Computed values

PET-MAD-S 1.6 (machine-learned potential) predicts that BAl₇P₈ [#160] has an enthalpy of formation of -0.59 eV/atom.
TPSS predicts that Ti₂SiN [#166] (biaxial ε_∥ = +1.5%, (11-20) plane) has an electronic DOS in a window of about ±0.2 eV centered on the Fermi energy of 0.651 states/eV per atom and a mean Fermi velocity ⟨v_F⟩ of 4.013 10⁵ m/s.
GGA-PBE predicts that HfZrTi2Si4 [Pm] (-1% biaxial strain in the (001) plane) has an electronic DOS in a window of about ±0.2 eV centered on the Fermi energy of 0.301 states/eV per atom, a strain-induced change in total energy of 2.844 meV per atom and a half-trace of the in-plane stress tensor (compression negative) of -2.732 GPa.
LDA gives GeBi₃SbTe₇ [#156] (-1.2% strain applied along the [11-20] axis) (remark: doubtful: the gap is so narrow that the bands may be inverted) an orientationally averaged effective hole mass (harmonic average) of 0.058 m_e.
GGA-PBE predicts that SnHfZn₂O₆ [#146] (-1.5% [0001] uniaxial strain, lateral dimensions fixed) has an orientationally averaged effective hole mass (harmonic average) of 3.539 m_e, a strain-induced change in total energy of 2.166 meV per atom and a uniaxial tensile stress (negative in compression) of -3.543 GPa.
GFN1-xTB (tight binding) predicts that wurtzite GaP (biaxial ε_∥ = +1.6%, (10-10) plane) has a volume per atom of 23.0 Å³ per atom. In the lab, unstrained GaP (F-43m) shows a volume of 20.24 Å³/atom (diffraction).
PET-OMat-S (machine-learned potential) gives Ga₂W₃Hf₃ [#155] a volume per atom of 17.7 Å³ per atom.
GGA-PBEsol predicts that Al₂CO [#187] has a volume per atom of 10.5 Å³ per atom.